Crystal & Space group & Case & Functional & Remark & Result & observed \\
\hline
TiS & P-6m2 & - & r²SCAN & - & mean atomic volume 14.9 A^3/atom & TiS (R-3m): volume = 14.86 Å³/atom (diffraction) \\
rhombohedral IrRuGaTi & No. 166 & 2:2 superlattice & vdW-DF2 & doubtful: it includes the strain energy of another functional's geometry & ΔE$_{f}$ -0.53 eV/atom & - \\
NaLaNiCuAs2 & P-6m2 & 2 + 2 superlattice & r²SCAN & - & C33 53.59 GPa; C44 29.18 GPa; Poisson's ratio from the Hill-averaged bulk and shear moduli 0.237; longitudinal sound velocity v$_{l}$ (polycrystalline) 4.171 km s⁻¹; shear sound speed (polycrystalline) 2.448 km s⁻¹; θ$_{D}$ from elastic constants 296.1 K & - \\
tetragonal PtCr & No. 123 & - & GGA-PBEsol & - & electronic density of states near the Fermi level (within about 0.4 eV) 1.181 states/eV per atom; spin polarisation near the Fermi level 23.78 %; largest single-site spin moment (m$_{max}$) 0.687 Bohr magnetons & PtCr (CuAuI type, P4/mmm): ordered moment = 2.24 μB (for Cr, 300 K, atomically ordered) \\
trigonal K$_{6}$OS$_{2}$ & No. 164 & - & GGA-PBEsol & - & K$_{0}$ 22 GPa & - \\
hexagonal ordered Ta$_{0.5}$Nb$_{0.5}$S$_{2}$ & No. 187 & 1:1 superlattice & HSE06+D3(BJ) & - & mean atomic volume 17.9 A^3/atom & - \\
tetragonal FeWTa$_{2}$ & No. 123 & - & MACE-MPA-0 (machine-learned potential) & - & Voigt–Reuss–Hill shear modulus 99.10 GPa; Hill-averaged Young's modulus 266.1 GPa; C11 464.1 GPa; C12 188.1 GPa; C13 194.8 GPa; C33 454.1 GPa & - \\
rhombohedral ordered Na$_{0.5}$Li$_{0.5}$TaO$_{3}$ & No. 146 & 1:1 superlattice & QSGW & - & calculated bandgap 6.27 eV & - \\
orthorhombic ordered Fe$_{3}$Al$_{0.5}$Ga$_{0.5}$ & No. 47 & 3:3 superlattice & PET-OMat-S (machine-learned potential) & - & mean atomic volume 11.8 A^3/atom & - \\
orthorhombic PtCo$_{2}$ & No. 62 & - & GGA-PBEsol & - & mean atomic volume 12.1 A^3/atom & - \\
rhombohedral NiCoVSi$_{3}$ & No. 160 & - & GGA-PBEsol & - & ΔE$_{f}$ -0.51 eV/atom & - \\
IrRuO4 & P21/c & 1 + 1 superlattice & revTPSS & doubtful: it includes the strain energy of another functional's geometry & ΔE$_{f}$ -0.79 eV/atom & - \\
monoclinic Al2 Cr1 Mo1 Nb2 V2 & Pm & 1 + 1 superlattice & r²SCAN & doubtful & mean atomic volume 15.2 A^3/atom & - \\
tetragonal UPS & No. 129 & - & GGA-PBEsol & - & mean atomic volume 17.9 A^3/atom & volume = 19.34 Å³/atom (diffraction) \\
Ag2AlGaS4 & I-4 & 1 + 1 superlattice & HSE & doubtful: two programs disagree under PBEsol & mean distance to the closest neighbouring atom 2.341 Å; lattice parameter c 10.40 Å; average distance d$_{avg}$ from Ga to the 4 nearest atoms 2.287 Å & - \\
C15 Co$_{2}$Ti & No. 227 & - & SevenNet-0 (machine-learned potential) & - & ΔE$_{f}$ -0.36 eV/atom & - \\